Relaxed structures from a DFT study of vanadium (V, which isn't a vacancy) on Ti's site in Pb2ZrTiO6 (R3m)

They can include metastable forms and reference structures, such as a clean host or a free molecule. Learned potentials proposed many of the starting structures, and made any amorphous part.

A periodic cell (O36Pb12Ti5VZr6, charge +1), relaxed in r2SCAN with forces of up to 0.23 eV/Å left:
60
Lattice="5.7339 -6.621 -4.7477 -2.867 8.2762 -4.7477 5.7339 6.621 4.7477" pbc="T T T"
O 4.2 2.426 -7.58
V 2.869 1.651 -6.204
O 2.859 3.228 -5.364
O 5.716 -1.628 -5.336
O 4.219 0.878 -5.348
O 1.435 5.765 -5.331
O 4.303 5.756 -5.319
O 7.156 5.785 -5.293
Pb 5.792 3.339 -4.772
Zr 5.76 -0.01 -3.865
Zr 2.87 4.982 -3.876
Zr 8.607 5.008 -3.844
O 4.221 -0.882 -2.878
O 7.231 -0.899 -2.859
O 5.719 1.754 -2.866
O 1.346 4.103 -2.873
O 4.384 4.096 -2.871
O 7.093 4.084 -2.86
O 2.861 6.708 -2.865
O 1.518 9.046 -2.857
O 4.212 9.051 -2.857
O 8.603 6.753 -2.829
O 7.268 9.042 -2.834
Pb 5.739 -3.273 -2.473
Pb 0.076 6.622 -2.471
Pb 5.686 6.607 -2.463
Pb 2.881 1.657 -2.424
Pb 8.611 1.691 -2.426
Ti 2.872 -1.653 -1.509
Ti 8.605 -1.664 -1.491
Ti 0.008 3.311 -1.508
Ti 5.734 3.303 -1.496
Ti 2.873 8.301 -1.492
O 2.875 0.003 -0.563
O 8.587 -0.004 -0.562
O 1.432 2.495 -0.551
O 7.164 2.486 -0.552
O 10.041 2.486 -0.554
O 5.747 4.994 -0.584
O 1.418 7.465 -0.569
O 4.322 7.465 -0.573
O 7.251 7.489 -0.6
O 2.868 9.943 -0.55
O 4.309 12.417 -0.553
O 4.301 2.493 -0.545
Pb 0.013 0.019 -0.007
Pb 5.738 0.043 -0.04
Pb 2.877 4.931 -0.037
Pb 8.592 4.916 -0.029
Pb 5.686 9.953 -0.033
Zr 2.855 1.644 0.903
Zr 8.621 1.629 0.894
Zr 5.713 6.609 0.892
O 2.867 3.414 1.882
O 8.593 3.406 1.873
O 4.221 5.741 1.893
O 7.252 5.745 1.875
O 5.747 8.379 1.872
O 4.377 10.698 1.882
Pb 5.753 3.319 2.314

A periodic cell (O36Pb12Ti5VZr6, charge -1, atomic moments summing to 1.8 μB), relaxed in r2SCAN with forces of up to 0.24 eV/Å left:
60
Lattice="5.7339 -6.621 -4.7477 -2.867 8.2762 -4.7477 5.7339 6.621 4.7477" pbc="T T T"
O 4.25 2.443 -7.609
Pb 2.881 4.923 -7.147
V 2.872 1.655 -6.323
O 5.748 -1.67 -5.295
O 4.323 0.768 -5.272
O 2.868 3.36 -5.295
O 1.419 5.793 -5.291
O 4.306 5.814 -5.299
O 7.172 5.799 -5.317
Pb 2.871 -1.536 -4.806
Pb 0.077 3.305 -4.798
Pb 5.669 3.285 -4.799
Zr 5.726 -0.002 -3.877
Zr 8.603 4.948 -3.885
Zr 2.871 4.96 -3.871
O 7.266 -0.866 -2.863
O 5.733 1.758 -2.873
O 4.377 4.071 -2.859
O 7.076 4.093 -2.865
O 2.864 6.731 -2.874
O 8.592 6.708 -2.884
O 1.519 9.054 -2.873
O 4.215 9.063 -2.872
O 7.222 9.066 -2.854
O 4.214 -0.876 -2.839
O 1.359 4.066 -2.85
Pb 2.891 1.675 -2.461
Pb 8.617 1.656 -2.435
Pb -0.056 6.664 -2.402
Pb 5.809 6.656 -2.41
Ti 2.87 -1.657 -1.502
Ti 8.608 -1.652 -1.503
Ti 0.003 3.314 -1.504
Ti 5.745 3.314 -1.509
Ti 2.869 8.275 -1.51
O 2.858 0.005 -0.565
O 8.609 0.01 -0.566
O 1.423 2.459 -0.565
O 4.306 2.474 -0.575
O 7.161 2.473 -0.572
O 10.049 2.463 -0.558
O 5.716 4.953 -0.553
O 1.446 7.45 -0.553
O 4.279 7.442 -0.556
O 2.866 9.937 -0.576
O 4.302 12.407 -0.558
O 7.139 7.391 -0.517
Pb 0.006 0.023 -0.046
Pb 5.75 -0.004 -0.025
Pb 2.878 5 -0.033
Zr 2.878 1.663 0.864
Zr 8.603 1.681 0.868
Zr 5.751 6.633 0.866
O 2.862 3.419 1.875
O 8.59 3.421 1.887
O 4.209 5.747 1.88
O 7.238 5.731 1.906
O 5.711 8.378 1.886
O 4.385 10.712 1.894
Pb 5.747 3.327 2.317

A periodic cell (O36Pb12Ti5VZr6, charge -3), relaxed in r2SCAN with forces of up to 0.13 eV/Å left:
60
Lattice="5.7339 -6.621 -4.7477 -2.867 8.2762 -4.7477 5.7339 6.621 4.7477" pbc="T T T"
O 4.298 2.311 -7.581
V 2.857 1.654 -6.343
O 5.926 -1.655 -5.288
O 4.228 0.656 -5.256
O 3.023 3.31 -5.285
O 1.32 5.618 -5.268
O 7.056 5.654 -5.271
O 4.197 5.934 -5.317
Pb 2.824 -1.493 -4.859
Pb 5.675 3.298 -4.827
Pb 0.013 3.369 -4.843
Zr 5.692 -0.007 -3.911
Zr 2.863 4.966 -3.918
Zr 8.587 4.978 -3.916
O 7.367 -0.673 -2.884
O 5.594 1.752 -2.875
O -1.247 4.251 -2.862
O 4.482 4.26 -2.863
O 2.69 6.715 -2.868
O 4.31 8.883 -2.877
O 1.611 9.235 -2.873
O 4.326 -1.045 -2.823
O 1.588 -0.739 -2.846
O 1.476 3.911 -2.845
O 7.188 3.932 -2.847
O 8.482 6.702 -2.817
O 7.294 9.178 -2.83
Pb 8.505 1.647 -2.464
Pb 2.814 1.718 -2.469
Pb 5.741 6.709 -2.455
Pb 5.71 -3.337 -2.441
Pb -0.073 6.646 -2.436
Ti -0.029 3.328 -1.554
Ti 5.723 3.334 -1.553
Ti 8.603 -1.655 -1.541
Ti 2.857 -1.637 -1.545
Ti 2.854 8.283 -1.547
O 8.768 0.007 -0.557
O 1.338 2.291 -0.557
O 7.06 2.309 -0.55
O 4.198 2.621 -0.573
O 1.351 7.599 -0.551
O 3.056 9.944 -0.557
O 3.019 -0.002 -0.522
O 9.984 2.59 -0.526
O 5.915 4.956 -0.535
O 4.204 7.294 -0.54
O 7.114 7.514 -0.526
O 4.207 12.54 -0.535
Pb 5.736 0.026 -0.07
Pb 2.855 5.01 -0.077
Zr 2.852 1.663 0.842
Zr 8.615 1.688 0.832
Zr 5.731 6.651 0.83
O 2.673 3.418 1.87
O 8.409 3.39 1.919
O 4.318 5.578 1.891
O 5.583 8.365 1.892
Pb 5.76 3.353 2.29
Pb 5.716 6.719 4.645

A periodic cell (O36Pb12Ti5VZr6, charge -3, atomic moments summing to 3.5 μB), relaxed in r2SCAN with forces of up to 0.15 eV/Å left:
60
Lattice="5.7339 -6.621 -4.7477 -2.867 8.2762 -4.7477 5.7339 6.621 4.7477" pbc="T T T"
O 4.358 2.309 -7.63
Pb 2.888 4.9 -7.155
V 2.872 1.651 -6.354
O 5.924 -1.686 -5.281
O 1.315 5.65 -5.269
O 7.083 5.598 -5.293
O 4.225 5.956 -5.255
O 4.265 0.599 -5.244
O 3.055 3.399 -5.238
Pb 2.86 -1.473 -4.838
Pb 0.072 3.325 -4.813
Pb 5.647 3.297 -4.834
Zr 5.732 -0.007 -3.883
Zr 8.592 4.944 -3.916
Zr 2.882 4.99 -3.887
O 5.551 1.742 -2.865
O -1.239 4.243 -2.86
O 8.442 6.642 -2.868
O 4.338 8.874 -2.863
O 1.603 9.225 -2.853
O 7.296 9.227 -2.89
O 4.315 -1.046 -2.829
O 1.605 -0.726 -2.85
O 7.361 -0.711 -2.849
O 1.463 3.911 -2.837
O 7.208 3.902 -2.839
O 4.465 4.243 -2.839
O 2.67 6.733 -2.849
Pb 2.873 1.721 -2.469
Pb 8.551 1.669 -2.469
Pb -0.068 6.673 -2.439
Pb 5.782 6.729 -2.43
Ti 2.871 -1.648 -1.525
Ti 8.611 -1.636 -1.526
Ti -0.014 3.324 -1.524
Ti 5.748 3.347 -1.542
Ti 2.861 8.283 -1.538
O 3.024 -0.012 -0.551
O 8.788 0.005 -0.552
O 1.33 2.311 -0.561
O 7.075 2.275 -0.56
O 4.209 2.596 -0.566
O 9.962 2.623 -0.553
O 3.069 9.912 -0.562
O 4.218 12.547 -0.567
O 5.893 4.935 -0.515
O 4.189 7.251 -0.524
O 7.018 7.532 -0.504
O 1.359 7.564 -0.524
Pb 5.756 0.029 -0.06
Pb 2.881 5.028 -0.061
Pb 0.012 0.046 -0.04
Zr 2.89 1.676 0.831
Zr 8.589 1.709 0.842
Zr 5.729 6.646 0.86
O 2.671 3.397 1.898
O 8.408 3.4 1.918
O 4.335 5.543 1.906
O 5.54 8.365 1.911
Pb 5.736 3.361 2.281

A periodic cell (O36Pb12Ti5VZr6, charge -2, atomic moments summing to 2.7 μB), relaxed in r2SCAN with forces of up to 0.21 eV/Å left:
60
Lattice="5.7339 -6.621 -4.7477 -2.867 8.2762 -4.7477 5.7339 6.621 4.7477" pbc="T T T"
O 4.267 2.449 -7.629
Pb 2.867 4.875 -7.141
V 2.869 1.655 -6.351
O 5.766 -1.674 -5.288
O 4.355 0.736 -5.253
O 1.414 5.794 -5.283
O 4.305 5.823 -5.29
O 7.169 5.778 -5.327
O 2.873 3.4 -5.246
Pb 2.882 -1.473 -4.814
Pb 0.1 3.301 -4.791
Pb 5.65 3.269 -4.788
Zr 5.735 -0.013 -3.867
Zr 8.609 4.932 -3.903
Zr 2.868 4.978 -3.869
O 7.284 -0.855 -2.855
O 5.716 1.756 -2.873
O 7.068 4.084 -2.868
O 8.576 6.657 -2.88
O 2.853 6.752 -2.868
O 1.524 9.076 -2.87
O 4.215 9.066 -2.874
O 7.208 9.094 -2.874
O 4.215 -0.875 -2.836
O 1.362 4.066 -2.842
O 4.375 4.083 -2.846
Pb 8.63 1.623 -2.445
Pb 2.898 1.695 -2.442
Pb -0.074 6.663 -2.406
Pb 5.835 6.679 -2.418
Ti 2.872 -1.657 -1.518
Ti 8.606 -1.662 -1.51
Ti -0.002 3.318 -1.514
Ti 5.755 3.327 -1.523
Ti 2.871 8.264 -1.52
O 2.868 0.005 -0.567
O 8.617 0.012 -0.57
O 1.427 2.453 -0.574
O 4.304 2.477 -0.59
O 7.155 2.459 -0.589
O 10.039 2.463 -0.566
O 4.271 7.428 -0.554
O 1.441 7.451 -0.555
O 2.873 9.932 -0.591
O 4.292 12.408 -0.561
O 5.723 4.95 -0.548
O 7.104 7.389 -0.502
Pb 0.011 0.019 -0.021
Pb 5.746 0.003 -0.02
Pb 2.869 5.002 -0.019
Zr 2.878 1.665 0.841
Zr 8.599 1.7 0.854
Zr 5.743 6.628 0.871
O 2.853 3.416 1.878
O 8.581 3.416 1.903
O 4.208 5.738 1.889
O 7.239 5.744 1.908
O 5.702 8.376 1.888
O 4.386 10.716 1.906
Pb 5.767 3.315 2.307

A periodic cell (O36Pb12Ti5VZr6, atomic moments summing to 0.9 μB), relaxed in r2SCAN with forces of up to 0.15 eV/Å left:
60
Lattice="5.7339 -6.621 -4.7477 -2.867 8.2762 -4.7477 5.7339 6.621 4.7477" pbc="T T T"
O 4.147 2.515 -7.58
V 2.934 1.617 -6.257
O 5.69 -1.631 -5.31
O 4.173 0.894 -5.275
O 2.727 3.333 -5.313
O 1.413 5.831 -5.291
O 4.3 5.794 -5.299
O 7.159 5.804 -5.299
Pb 2.913 -1.682 -4.785
Pb 0.162 3.26 -4.838
Pb 5.85 3.302 -4.806
Zr 5.787 -0.029 -3.876
Zr 2.931 4.937 -3.898
Zr 8.658 4.968 -3.863
O 7.263 -0.866 -2.856
O 4.184 -0.812 -2.872
O 5.698 1.747 -2.883
O 7.068 4.092 -2.884
O 1.293 4.181 -2.871
O 2.737 6.7 -2.865
O 1.494 9.051 -2.875
O 4.353 4.051 -2.838
O 8.51 6.728 -2.837
O 4.199 9.023 -2.85
O 7.214 9.035 -2.846
Pb 2.994 1.624 -2.458
Pb 0.239 6.526 -2.531
Pb 5.879 6.66 -2.455
Pb 5.759 -3.403 -2.446
Pb 8.677 1.698 -2.439
Ti 2.879 -1.657 -1.503
Ti 8.603 -1.649 -1.497
Ti 0.019 3.306 -1.5
Ti 5.754 3.317 -1.507
Ti 2.889 8.298 -1.493
O 2.853 0.014 -0.563
O 8.625 0.004 -0.559
O 4.315 2.467 -0.552
O 7.176 2.49 -0.563
O 5.718 4.96 -0.561
O 1.376 7.476 -0.574
O 7.095 7.506 -0.564
O 4.287 12.432 -0.55
O 1.432 2.517 -0.547
O 10.053 2.476 -0.526
O 4.238 7.436 -0.528
O 2.792 9.934 -0.549
Pb 5.707 0.004 -0.038
Pb 2.949 4.961 -0.047
Zr 8.587 1.644 0.876
Zr 2.855 1.653 0.879
Zr 5.763 6.633 0.867
O 2.871 3.418 1.88
O 8.62 3.41 1.882
O 4.239 5.725 1.886
O 7.227 5.71 1.881
O 5.724 8.386 1.897
O 4.321 10.666 1.94
Pb 5.719 3.396 2.317
Pb 5.72 6.618 4.709

A periodic cell (O78Pb26Ti12VZr13, charge +1), relaxed in r2SCAN with forces of up to 0.16 eV/Å left:
130
Lattice="11.4679 -3.3105 4.7477 8.6009 1.6552 -9.4954 2.867 8.2762 9.4954" pbc="T T T"
O 9.93 2.425 -7.6
V 8.605 1.648 -6.21
O 7.25 0.874 -5.366
O 9.956 0.875 -5.364
O 8.603 3.216 -5.371
O 12.867 0.837 -5.341
O 15.761 0.82 -5.314
Pb 11.514 3.336 -4.784
Zr 11.497 -0.013 -3.863
Zr 17.22 -0.007 -3.853
Zr 8.603 4.993 -3.865
O 12.985 -0.884 -2.873
O 15.679 -0.876 -2.88
O 5.74 1.754 -2.891
O 11.463 1.752 -2.89
O 17.2 1.754 -2.879
O 7.086 4.086 -2.893
O 10.115 4.082 -2.891
O 12.815 4.092 -2.884
O 18.739 -0.886 -2.849
Pb 8.606 1.662 -2.441
Pb 14.346 1.666 -2.436
Pb 11.474 6.63 -2.426
Ti 14.349 -1.657 -1.496
Ti 5.733 3.305 -1.508
Ti 11.461 3.318 -1.505
Ti 17.206 3.306 -1.504
O 2.863 0.001 -0.57
O 8.605 0.01 -0.582
O 14.347 -0.003 -0.572
O 18.647 2.446 -0.591
O 4.293 2.481 -0.579
O 7.165 2.48 -0.578
O 10.026 2.487 -0.578
O 12.9 2.484 -0.584
O 15.776 2.471 -0.572
O 11.463 4.974 -0.576
O 17.218 4.959 -0.571
O 10.035 7.455 -0.569
O 12.896 7.453 -0.565
Pb 5.733 0.011 -0.036
Pb 11.463 0.004 -0.033
Pb 17.164 0.029 -0.035
Pb 8.615 4.968 -0.039
Pb 14.321 4.974 -0.039
Zr 2.854 1.644 0.89
Zr 8.597 1.66 0.882
Zr 14.322 1.668 0.876
Zr 11.466 6.645 0.89
O 11.466 -1.554 1.872
O 4.384 0.776 1.87
O 7.077 0.773 1.876
O 10.116 0.776 1.872
O 12.813 0.781 1.876
O 15.853 0.777 1.861
O 2.873 3.408 1.867
O 8.597 3.419 1.876
O 14.337 3.42 1.874
O 20.074 3.404 1.873
O 9.949 5.748 1.867
O 12.982 5.743 1.865
O 18.725 5.742 1.874
O 7.262 5.772 1.869
O 15.668 5.774 1.866
O 11.466 8.401 1.902
Pb 8.608 -1.645 2.318
Pb 14.325 -1.641 2.321
Pb 5.732 3.313 2.31
Pb 11.467 3.319 2.303
Pb 17.198 3.316 2.315
Pb 8.549 8.244 2.266
Pb 14.409 8.248 2.265
Ti 5.74 0.001 3.244
Ti 11.467 0.001 3.242
Ti 8.604 4.972 3.24
Ti 14.33 4.973 3.241
Ti 20.073 4.98 3.251
O 10.029 -0.828 4.177
O 12.897 -0.828 4.182
O 5.726 1.656 4.177
O 11.464 1.658 4.171
O 17.198 1.658 4.163
O 4.294 4.129 4.177
O 18.636 4.142 4.172
O 7.16 4.159 4.171
O 10.039 4.156 4.176
O 12.893 4.153 4.174
O 15.77 4.161 4.173
O 20.069 6.625 4.184
O 8.627 6.652 4.154
O 14.309 6.651 4.154
Pb 11.472 -3.301 4.739
Pb 8.598 1.644 4.709
Pb 14.341 1.639 4.708
Pb 5.713 6.613 4.705
Pb 11.472 6.574 4.709
Pb 17.231 6.619 4.701
Zr 5.75 3.32 5.627
Zr 11.468 3.304 5.618
Zr 17.192 3.307 5.614
Zr 8.581 8.264 5.632
O 7.26 2.431 6.624
O 9.96 2.412 6.619
O 12.975 2.409 6.619
O 15.677 2.434 6.622
O 5.735 5.071 6.624
O 11.47 5.066 6.613
O 17.232 5.066 6.617
O 4.39 7.396 6.616
O 7.087 7.404 6.62
O 10.124 7.405 6.601
O 12.815 7.408 6.601
Pb 11.472 0.045 7.018
Pb 8.606 4.963 7.063
Pb 14.34 4.958 7.067
Ti 14.333 1.651 7.989
Ti 5.724 6.622 7.998
Ti 11.473 6.632 7.986
O 12.89 0.79 8.9
O 14.32 3.302 8.924
O 7.166 5.794 8.92
O 10.034 5.8 8.912
O 12.911 5.801 8.91
O 15.783 5.777 8.918
O 18.676 5.802 8.905
Pb 11.478 3.335 9.454
Zr 8.613 4.963 10.363
Zr 14.336 4.97 10.373
O 12.812 4.09 11.365
O 8.573 6.715 11.371

A periodic cell (O78Pb26Ti12VZr13, charge -1, atomic moments summing to 1.8 μB), relaxed in r2SCAN with forces of up to 0.14 eV/Å left:
130
Lattice="11.4679 -3.3105 4.7477 8.6009 1.6552 -9.4954 2.867 8.2762 9.4954" pbc="T T T"
O 9.984 2.453 -7.617
V 8.607 1.676 -6.321
O 7.111 0.788 -5.262
O 10.07 0.784 -5.298
O 12.924 0.823 -5.304
O 15.782 0.833 -5.317
O 8.586 3.348 -5.277
Pb 11.421 3.278 -4.778
Zr 11.456 0.009 -3.872
Zr 17.2 0.005 -3.869
Zr 8.602 4.959 -3.866
O 12.986 -0.879 -2.867
O 15.68 -0.869 -2.862
O 18.71 -0.878 -2.869
O 11.463 1.758 -2.86
O 17.211 1.758 -2.864
O 7.078 4.096 -2.854
O 10.122 4.089 -2.861
O 12.811 4.085 -2.865
O 5.726 1.759 -2.845
Pb 8.599 1.66 -2.437
Pb 14.34 1.659 -2.425
Pb 11.472 6.625 -2.426
Ti 14.33 -1.652 -1.494
Ti 5.737 3.322 -1.491
Ti 11.474 3.312 -1.493
Ti 17.208 3.316 -1.496
O 2.866 0.007 -0.568
O 8.598 0 -0.564
O 14.322 0.008 -0.57
O 4.3 2.492 -0.567
O 7.171 2.489 -0.563
O 10.034 2.483 -0.571
O 12.905 2.484 -0.564
O 15.76 2.493 -0.576
O 18.635 2.503 -0.557
O 11.47 4.968 -0.563
O 17.196 4.974 -0.567
O 10.039 7.45 -0.563
O 12.895 7.454 -0.564
Pb 5.747 -0.004 -0.024
Pb 11.476 0.006 -0.027
Pb 17.264 -0.038 -0.024
Pb 8.597 4.969 -0.016
Pb 14.347 4.965 -0.02
Zr 14.354 1.65 0.881
Zr 2.885 1.668 0.878
Zr 8.607 1.656 0.873
Zr 11.47 6.619 0.882
Zr 17.197 6.625 0.891
O 11.473 -1.552 1.882
O 4.401 0.778 1.878
O 7.093 0.776 1.877
O 10.127 0.779 1.877
O 12.822 0.778 1.876
O 15.859 0.779 1.885
O 2.866 3.421 1.884
O 8.605 3.406 1.877
O 14.338 3.407 1.876
O 20.072 3.419 1.888
O 7.245 5.72 1.882
O 9.945 5.746 1.885
O 12.99 5.745 1.885
O 15.69 5.725 1.882
O 18.721 5.743 1.881
O 11.458 8.358 1.901
Pb 8.608 -1.654 2.323
Pb 14.348 -1.649 2.321
Pb 5.74 3.321 2.325
Pb 11.474 3.316 2.33
Pb 17.207 3.31 2.322
Pb 14.3 8.312 2.348
Pb 8.662 8.318 2.364
Ti 5.739 0.003 3.252
Ti 11.473 0.007 3.254
Ti 8.603 4.968 3.258
Ti 14.338 4.966 3.257
Ti 20.072 4.965 3.256
O 10.039 -0.83 4.178
O 12.908 -0.826 4.177
O 5.743 1.659 4.176
O 11.472 1.66 4.181
O 17.204 1.664 4.189
O 4.309 4.149 4.175
O 7.165 4.123 4.18
O 10.032 4.121 4.174
O 12.907 4.12 4.173
O 15.773 4.126 4.179
O 18.631 4.139 4.18
O 8.575 6.6 4.203
O 14.357 6.606 4.194
O 20.074 6.627 4.179
Pb 11.487 -3.305 4.724
Pb 8.613 1.672 4.728
Pb 14.327 1.673 4.729
Pb 5.755 6.626 4.728
Pb 17.189 6.629 4.734
Pb 11.462 6.748 4.706
Zr 5.721 3.304 5.629
Zr 11.469 3.337 5.637
Zr 17.212 3.32 5.641
Zr 8.61 8.289 5.634
O 7.248 2.432 6.624
O 15.683 2.442 6.627
O 9.937 2.459 6.625
O 12.996 2.456 6.627
O 5.725 5.06 6.63
O 11.469 5.069 6.644
O 17.181 5.071 6.632
O 4.381 7.396 6.633
O 7.065 7.391 6.633
O 12.812 7.402 6.642
O 10.112 7.39 6.65
Pb 11.479 -0.052 7.098
Pb 8.613 4.977 7.067
Pb 14.332 4.98 7.064
Ti 14.335 1.665 8.002
Ti 5.74 6.625 7.999
Ti 11.468 6.617 8
O 12.905 0.847 8.94
O 14.341 3.322 8.931
O 7.169 5.793 8.931
O 10.031 5.788 8.937
O 12.9 5.79 8.939
O 15.751 5.805 8.931
O 18.605 5.789 8.95
Pb 11.469 3.305 9.475
Zr 14.337 4.969 10.381
O 12.815 4.091 11.378
O 8.623 6.724 11.376

A periodic cell (O78Pb26Ti12VZr13, charge -2, atomic moments summing to 2.6 μB), relaxed in r2SCAN:
130
Lattice="11.4679 -3.3105 4.7477 8.6009 1.6552 -9.4954 2.867 8.2762 9.4954" pbc="T T T"
O 9.995 2.464 -7.61
V 8.603 1.664 -6.342
O 12.931 0.823 -5.29
O 15.776 0.84 -5.321
O 7.105 0.778 -5.245
O 10.093 0.773 -5.245
O 8.607 3.405 -5.245
Pb 11.367 3.264 -4.777
Zr 11.464 0.01 -3.863
Zr 17.194 0.019 -3.879
Zr 8.608 4.97 -3.862
O 13.002 -0.882 -2.855
O 15.685 -0.868 -2.853
O 18.685 -0.84 -2.862
O 17.21 1.777 -2.86
O 12.811 4.087 -2.862
O 5.734 1.762 -2.84
O 11.473 1.759 -2.843
O 7.084 4.105 -2.842
O 10.127 4.104 -2.839
Pb 8.609 1.667 -2.433
Pb 14.341 1.663 -2.42
Pb 11.472 6.63 -2.423
Ti 14.34 -1.647 -1.493
Ti 5.741 3.327 -1.494
Ti 11.479 3.313 -1.493
Ti 17.208 3.321 -1.499
O 2.867 0.012 -0.566
O 8.601 0.008 -0.565
O 14.331 0.015 -0.566
O 4.306 2.497 -0.564
O 7.18 2.491 -0.565
O 10.037 2.481 -0.567
O 12.914 2.487 -0.557
O 15.76 2.502 -0.574
O 11.483 4.966 -0.56
O 17.189 4.988 -0.567
O 10.038 7.451 -0.561
O 12.895 7.451 -0.565
O 18.632 2.535 -0.541
Pb 17.319 -0.053 -0.034
Pb 5.745 -0.002 -0.015
Pb 11.489 0.01 -0.019
Pb 8.596 4.969 -0.011
Pb 14.351 4.96 -0.017
Zr 14.365 1.649 0.882
Zr 2.881 1.676 0.874
Zr 8.608 1.658 0.878
Zr 11.473 6.612 0.874
Zr 17.194 6.63 0.891
O 11.478 -1.546 1.883
O 4.397 0.781 1.883
O 7.094 0.779 1.874
O 10.131 0.784 1.877
O 12.832 0.781 1.878
O 15.87 0.781 1.889
O 2.865 3.43 1.892
O 8.603 3.407 1.876
O 14.353 3.405 1.878
O 20.073 3.444 1.894
O 7.247 5.724 1.883
O 9.944 5.742 1.891
O 12.998 5.742 1.896
O 15.694 5.725 1.886
O 18.718 5.759 1.886
O 11.467 8.334 1.884
Pb 8.599 -1.649 2.323
Pb 14.348 -1.646 2.323
Pb 5.744 3.329 2.327
Pb 11.48 3.316 2.329
Pb 17.205 3.318 2.33
Pb 8.69 8.336 2.366
Pb 14.252 8.332 2.366
Ti 5.728 0.01 3.249
Ti 11.475 0.013 3.253
Ti 8.606 4.974 3.257
Ti 14.338 4.971 3.256
Ti 20.072 4.969 3.253
O 10.041 -0.822 4.178
O 12.91 -0.821 4.18
O 5.739 1.669 4.172
O 11.476 1.668 4.181
O 17.212 1.668 4.195
O 7.164 4.127 4.179
O 10.035 4.12 4.173
O 12.909 4.117 4.175
O 15.779 4.126 4.184
O 18.633 4.144 4.187
O 4.312 4.158 4.174
O 8.569 6.598 4.211
O 14.373 6.597 4.211
O 20.075 6.637 4.181
Pb 11.474 -3.303 4.746
Pb 8.606 1.687 4.727
Pb 14.333 1.688 4.736
Pb 5.749 6.629 4.73
Pb 17.19 6.634 4.738
Pb 11.471 6.788 4.705
Zr 5.713 3.306 5.625
Zr 11.471 3.343 5.639
Zr 17.212 3.326 5.64
Zr 8.607 8.288 5.635
O 7.244 2.445 6.621
O 9.932 2.475 6.625
O 13.001 2.47 6.629
O 15.688 2.451 6.629
O 5.72 5.061 6.628
O 17.19 5.073 6.638
O 4.377 7.4 6.638
O 7.06 7.392 6.639
O 11.469 5.072 6.65
O 10.115 7.393 6.657
O 12.821 7.395 6.659
Pb 11.47 -0.086 7.114
Pb 8.606 4.974 7.073
Pb 14.34 4.986 7.075
Ti 14.333 1.671 8.003
Ti 5.737 6.628 7.999
Ti 11.468 6.62 8
O 14.346 3.336 8.932
O 7.168 5.798 8.936
O 10.027 5.794 8.94
O 12.899 5.793 8.948
O 15.756 5.811 8.94
O 12.911 0.883 8.959
O 18.606 5.786 8.96
Pb 11.465 3.313 9.48
Zr 14.339 4.975 10.38
O 12.819 4.104 11.386
O 8.622 6.73 11.376
